We ran MS1 on a neutral vacant selenium site (Va_Se) (site 8 of 8) in a sheet of Hf4ZrSe8Te2 (periodic cell with 30 atoms) and found that its theoretical largest gap near EF is 0.210 eV and its theoretical E_LUMO − E_HOMO is 0.000 eV.

We ran HSE on Si substituting for Al (site 1 of 2) in LiHAlPO5 (P-1) (1 in 4) and found that its theoretical largest gap near EF is 5.301 eV, its theoretical E_LUMO − E_HOMO is 1.106 eV, its total spin magnetic moment of the cell is 1 Bohr magnetons and its largest on-site spin moment is 0.332 Bohr magnetons.

We ran r2SCAN+rVV10 on Al substituting for Zn (next to 4 Se) in HgZn2Se2Te (P3m1) (1 in 8) and found that its theoretical largest gap near EF is 0.330 eV and its theoretical E_LUMO − E_HOMO is 0.000 eV.

When a neutral As vacancy (site 1 of 3) in In4Al2P3As3 (R3) (24-atom cell) is calculated with revTPSS, the theoretical largest gap near EF is 0.234 eV and the theoretical E_LUMO − E_HOMO is 0.000 eV.

When substitutional gold on the tungsten site (Au_W) in SrWO4 (C2/c, monoclinic) (1-in-4 replacement) is calculated with BLYP, the theoretical largest gap near EF is 1.601 eV and the theoretical E_LUMO − E_HOMO is 0.193 eV.

We ran r²SCAN on BaSrSiO4 (P21/m, monoclinic) and found that its theoretical largest gap near EF is 5.380 eV and its theoretical E_LUMO − E_HOMO is 5.380 eV.

When a neutral indium-on-yttrium antisite (In_Y) (site 3 of 4) in Y6ScInN8 (P2/m, monoclinic) (periodic cell with 32 atoms) is calculated with HSE, the theoretical largest gap near EF is 1.764 eV and the theoretical E_LUMO − E_HOMO is 1.764 eV.

We ran DD-r2SCANH on substitutional titanium on the niobium site (Ti_Nb) in NbVO5 (C2/m, monoclinic) (1-in-6 replacement) (remark: doubtful) and found that its theoretical largest gap near EF is 3.290 eV.

We ran PBEsol+D3(BJ) on Mg substituting for Sb in BaAgSbSe3 (P21/m) (1 in 4) and found that its theoretical largest gap near EF is 0.995 eV and its theoretical E_LUMO − E_HOMO is 0.000 eV.

When substitutional mercury on the gallium site (Hg_Ga) in Cu2Ga2S3Te (C2, monoclinic) (1-in-8 replacement) is calculated with HSE, the theoretical largest gap near EF is 1.513 eV and the theoretical E_LUMO − E_HOMO is 0.000 eV.

When substitutional ruthenium on the germanium site (Ru_Ge) (6-fold site) in Ge3N4 (I41/amd, tetragonal) (1-in-12 replacement) is calculated with GGA-PBEsol (remark: doubtful), the theoretical largest gap near EF is 0.561 eV.

When substitutional phosphorus on the nitrogen site (P_N) (next to 2 Si) in Mg2SnSiN4 (P2221, orthorhombic) (12.5% P doping) is calculated with HLE17, the theoretical largest gap near EF is 1.197 eV and the theoretical E_LUMO − E_HOMO is 1.197 eV.

When substitutional zinc on the magnesium site (Zn_Mg) in MgHg2Te3 (Imm2, orthorhombic) (1-in-5 replacement) is calculated with GW (G0W0@PBE), the theoretical largest gap near EF is 0.520 eV and the theoretical E_LUMO − E_HOMO is 0.520 eV.

We ran r2SCAN+rVV10 on Fe substituting for Mn in H4MnPO5F (P-1) (1 in 4) and found that its theoretical largest gap near EF is 1.270 eV and its theoretical E_LUMO − E_HOMO is 1.270 eV.

When a neutral Li-on-Ni antisite in Li3SbNi2O6 (C2/m) (36-atom cell) is calculated with r²SCAN, the theoretical largest gap near EF is 0.932 eV and the theoretical E_LUMO − E_HOMO is 0.526 eV.

We ran HISS on substitutional thallium on the indium site (Tl_In) in In2Ga3AlSb6 (P-4m2, tetragonal) (12.5% Tl doping) and found that its theoretical largest gap near EF is 0.938 eV and its theoretical E_LUMO − E_HOMO is 0.938 eV.

When substitutional carbon on the nitrogen site (C_N) (site 2 of 5) in CsSrN9 (C2/c, monoclinic) (1-in-36 replacement) is calculated with r2SCAN+D4, the theoretical largest gap near EF is 2.477 eV and the theoretical E_LUMO − E_HOMO is 1.219 eV.

We ran r2SCAN+rVV10 on Fe substituting for Si in SiO2 (I-42d) (6.25% Fe) and found that its theoretical largest gap near EF is 2.406 eV and its theoretical E_LUMO − E_HOMO is 1.171 eV. Experiment gives undoped SiO2 (phase not stated) a band gap of 9.0 eV (300 K).

When θ-Al2O3 (C2/m, monoclinic) is calculated with HSE12, the theoretical largest gap near EF is 7.248 eV and the theoretical E_LUMO − E_HOMO is 7.248 eV. Experiment gives it a band gap of 7.4 eV (θ).

We ran BEEF-vdW on monoclinic Na3VF6 and found that its theoretical largest gap near EF is 4.160 eV and its theoretical E_LUMO − E_HOMO is 0.422 eV.

When orthorhombic MgSiN2 is calculated with DFT-LDA, the theoretical largest gap near EF is 4.151 eV and the theoretical E_LUMO − E_HOMO is 4.151 eV. Measurements on it find a band gap of 5.6 eV (X-ray emission and absorption).

We ran DD-r2SCANH on substitutional gold on the tantalum site (Au_Ta) in Ta2O5 (Cmmm, orthorhombic) (1-in-8 replacement) and found that its theoretical largest gap near EF is 2.648 eV and its theoretical E_LUMO − E_HOMO is 2.648 eV. In experiments on undoped Ta2O5 (Amm2), the band gap is 4.0 eV (powder, diffuse reflectance).

When VS2N3Br2 (P-1, triclinic) is calculated with B1WC, the theoretical largest gap near EF is 1.678 eV and the theoretical E_LUMO − E_HOMO is 1.678 eV.

We ran RS-DDH on Ba3Hf2O7 (I4/mmm, tetragonal) and found that its theoretical largest gap near EF is 5.701 eV and its theoretical E_LUMO − E_HOMO is 5.701 eV.